| compound | symmetry | case | method | remark | calculated band gap [eV] | lab value |
|---|---|---|---|---|---|---|
| orthorhombic InGaS$_3$ | Cmc2$_1$ | ε$_{biax}$ = +1.2% in the (010) plane | mTASK | - | 3.05 | unstrained InGaS3 (P61): band gap = 2.73 eV (imaging spectroscopic ellipsometry) |
| cubic ZrSi$_5$N$_8$ | F-43m | - | PBEsol | - | 3.12 | - |
| orthorhombic TaWAs$_2$ | Imm2 | - | HISS | - | 0.00 | - |
| antiperovskite Y$_3$TlC | - | - | PBEsol0 | - | 0.00 | - |
| LiCu2TaSeS3 | Ima2 | - | sX-LDA | - | 2.48 | - |
| Al3Sb2As | Cmcm | +2.4% uniaxial strain along [001] | mBEEF | - | 0.00 | - |
| Na2Au2SeS5 | C2 | - | TPSS | - | 1.61 | - |
| hexagonal InPbSb | P6$_3$mc | biaxially strained by +3% in the (0001) plane, cell otherwise fixed | PBEsol | - | 0.00 | - |
| tetragonal Sr$_3$TiSiO$_7$ | I4mm | - | LDA | - | 1.61 | - |
| wurtz-stannite CZGeSe | - | ε$_{biax}$ = -1.6% in the (100) plane | HSE06 | - | 1.03 | unstrained Cu2ZnGeSe4 (I-4): band gap = 1.38 eV (powder, diffuse reflectance) |
| tetragonal GdNi$_2$P$_2$ | I4/mmm | +1.6% [100] uniaxial strain | HSE06 | - | 0.00 | - |
| CoNi2Al | P4/mmm | - | MS-B86bl | - | 0.00 | - |
| monoclinic MgLaNi | C2/m | at p = 2 GPa | HSE06 | - | 0.00 | - |
| monoclinic PbSO$_3$ (lead sulphite) | P2$_1$/m | [010], [100] shear strain component = +3.6% | LDA | - | 3.11 | - |
| rhombohedral La$_2$Pd | R-3m | - | PBEsol | - | 0.00 | - |
| ZrTiFe2Ir2Ga2 | I222 | - | MS2 | doubtful: the gap is so narrow that the bands may be crossed or inverted | 0.12 | - |
| K2Li2SrP2 | R-3m | - | HSE12s | - | 0.00 | - |
| hexagonal BaSn$_2$ | P6/mmm | - | r²SCAN+SOC | - | 0.00 | - |
| monoclinic In$_6$S$_4$Se$_2$Te$_3$ | Cm | at the lattice parameters of Sb$_6$S$_4$Se$_2$Te$_3$ | HSE06+D3(BJ) | - | 0.62 | - |
| orthorhombic B$_4$N$_3$Sb | Amm2 | - | HSE03 | - | 0.00 | - |
| monoclinic CaCr$_2$S$_4$ | P2/m | uud state | AM05 | - | 0.31 | - |
| tetragonal Ti$_4$CoCu$_3$ | I4mm | ε$_{biax}$ = +1.6% in the (001) plane | MGGAC | - | 0.00 | - |
| rhombohedral CuInSi$_2$O$_6$ | R3 | ε$_{biax}$ = -0.5% in the (0001) plane | M06-SX | - | 2.96 | - |
| triclinic C$_{10}$H$_{10}$Cl$_2$CdN$_6$O$_2$ | P-1 | - | TASK | - | 3.17 | - |
| orthorhombic MgHg$_2$Te$_3$ | Imm2 | - | HSE06 | - | 1.03 | - |
| monoclinic ordered Zr$_{0.5}$Hf$_{0.5}$S$_{1.75}$Se$_{0.25}$ | Cm | - | CAM-B3LYP | - | 3.75 | - |
| lithium niobate-type magnesium titanium trioxide | - | - | PBEsol+DMFT | - | 4.86 | MgTiO3 (geikielite, R-3): band gap = 3.7 eV |
| orthorhombic Fe$_2$BC$_3$ | Fmm2 | - | r2SCAN | - | 0.00 | - |
| tetragonal V$_4$FeSe$_4$ | I4/m | - | PBEsol | - | 0.00 | - |
| Mo4GaTe4Se4 | F-43m | +0.75% biaxial strain in the (001) plane | TM | - | 0.00 | - |
| trigonal Sr$_2$SH$_2$ | P-3m1 | [1-100], [0001] shear strain component = +2.25% | HSE06 | - | 2.82 | - |
| monoclinic Al$_2$Se$_3$S$_2$ | Cm | -2% [010] uniaxial strain | PBEsol | - | 1.71 | - |